DFT results

As measured, BaIBr (Pnma) has a band gap of 5.58 eV (measured exciton peak). At the HSE06 level, BaIBr (R3m) shows a calculated E_g of 4.24 eV. According to r²SCAN+rVV10, TaO3CN (P4mm) has a calculated E_g of 1.87 eV. At the r²SCAN+U level, MoCo3LiO5 (C2/c) shows a calculated E_g of 2.52 eV. According to r2SCAN, AsPO4 (Cc) has a calculated E_g of 4.64 eV. At the HSE06 level, PbTeO3 (Cc) shows a calculated E_g of 3.78 eV. According to HSE06, Rb4ZnO3 (P-1) has a calculated E_g of 3.02 eV. At the HSE06 level, defect chalcopyrite ZnGa2S4 (I-4) shows a calculated E_g of 3.50 eV. At the HSE06 level, HfSi17N24 (Pm) shows a calculated E_g of 5.11 eV.